When Ti$_{2}$ScLuO$_{7}$ (space group C2/m) is calculated with PBE (remark: doubtful: it includes the strain energy of another functional's geometry), the ΔH$_{f}$ is -3.32 eV atom⁻¹.

When Ti$_{2}$SiGe (space group Pmmm) is calculated with r²SCAN, the DOS near E$_{F}$ (about ±0.2 eV) is 0.534 states/eV per atom.

When HfOS (space group P2$_{1}$3) is calculated with PBEsol, the density is 8.435 g/cc, the average nearest-neighbour interatomic distance is 2.224 Å, the lattice parameter a is 5.629 Å and the ⟨d$_{NN}$⟩ (Hf site, 3-fold coordination) is 2.056 Å. When it is measured, a = 5.682 Å (single crystal, X-ray diffraction).

We ran PBE+U on Gd3Pd6Ni2Ga (space group P63/mmc) and found that its ΔH$_{f}$ is -0.66 eV atom⁻¹.

We ran GFN1-xTB (tight binding) on TiO2 (space group P6222) (+2% biaxial strain in the (10-10) plane) and found that its cell volume per atom is 17.3 Å³ per atom. In the lab, unstrained TiO2 (P42/mnm) shows a volume of 10.39 Å³/atom (300 K, diffraction).

When cubic perovskite TiSrO$_{3}$ (at 12 GPa) is calculated with rigid-ion Morse (force field), the wavenumber of the lowest-lying optical phonon at the Brillouin zone centre (negative if imaginary) is 193.9 cm⁻¹.

When AlGaSb$_{2}$ (space group P3m1) is calculated with PET-MAD-S 1.6 (machine-learned potential) (remark: without LO-TO splitting), the highest optical phonon frequency at Γ is 329 cm⁻¹.

When Cs$_{2}$BrI (space group P4/mmm) is calculated with LDA, the ΔH$_{f}$ is -2.24 eV atom⁻¹.

When zinc-blende SiGe (space group F-43m) is calculated with GW (G₀W₀@PBE), the calculated band gap E$_{g}$ is 1.02 eV. Experimentally, Si0.5Ge0.5 (alloy, amorphous) has an optical gap of 1.43 eV (film, hydrogenated a-Si,Ge:H, about 50 at.% Ge, magnetron sputtered, Tauc plot).

We ran PBEsol on CuNi$_{4}$Co$_{3}$ (space group P3m1) (-1% biaxial strain in the (10-10) plane) and found that its magnetization M is 0.93 μB/atom.

We ran PET-OMAD-S (machine-learned potential) on In3AlB2N6 (space group Amm2) (remark: doubtful: it includes the strain energy of another functional's geometry) and found that its ΔH$_{f}$ is 0.01 eV atom⁻¹.

We ran HSE06@PBE on Sr2AlSbO6 (space group Fm-3m) and found that its calculated band gap E$_{g}$ is 3.58 eV.

When Mg$_{3}$CdS$_{2}$Se$_{2}$ (space group P3m1) (at 8 GPa) is calculated with PBEsol, the calculated band gap E$_{g}$ is 2.02 eV.

We ran MACE-MPA-0 (machine-learned potential) on Co$_{5}$IrNb$_{2}$ (space group Amm2) and found that its VRH shear modulus G is 103.9 GPa, its modulus of elasticity (Hill average) is 274.4 GPa, its Poisson's ratio ν$_{H}$ in the Hill approximation is 0.321, its longitudinal acoustic velocity (polycrystalline average) is 5.997 km s⁻¹, its shear sound speed (polycrystalline) is 3.079 km s⁻¹ and its elastic-constant Debye temperature T$_{D}$ is 439.6 K.

When Ga$_{3}$N$_{2}$As (space group P3m1) (+0.5% biaxial strain in the (0001) plane) is calculated with r²SCAN, the cell volume per atom is 14.9 Å³ per atom.

We ran PET-MAD-S 1.6 (machine-learned potential) on SnHfSrBaO$_{6}$ (space group P4$_{2}$/mmc) (-4.5% biaxial strain in the (001) plane) and found that its strain energy per atom is 76.52 meV atom⁻¹ and its average in-plane normal stress (+ tensile, − compressive) is -21.39 GPa.

We ran PBEsol on Co$_{2}$IrTiSi$_{4}$ (space group Pm) (at 8 GPa) and found that its maximum first-shell bond length around titanium is 2.759 Å and its relative volume change is -3.696 %.

When hexagonal Co$_{3}$N is calculated with PBEsol, the magnetization M is 0.61 μB/atom.

We ran r²SCAN+D3(BJ) on CuSnO2 (space group P4mm) (-2.4% biaxial strain in the (001) plane) and found that its mean carrier speed at the Fermi energy is 5.281 10⁵ m/s, its strain energy per atom is 19.15 meV atom⁻¹ and its average in-plane normal stress (+ tensile, − compressive) is -7.469 GPa.

When ZnPbSeTe (space group P3m1) is calculated with PBE, the cell volume per atom is 34.6 Å³ per atom.

When RbCsSiBrI$_{5}$ (space group Imm2) (+2.4% biaxial strain in the (001) plane) is calculated with GLLB-SC, the CBM effective mass is 0.39 m_0.

When V$_{5}$K$_{2}$O$_{10}$ (space group P1) is calculated with PBE+U, the magnetization M is 0.06 μB/atom.

When ZnCdTe$_{2}$ (space group P$\bar{4}$m2) (-1% biaxial strain in the (001) plane) is calculated with PW91, the calculated lowest direct bandgap is 0.737 eV.

We ran LDA on AlInSc$_{3}$N$_{5}$ (space group R3m) and found that its CBM effective mass is 0.46 m_0.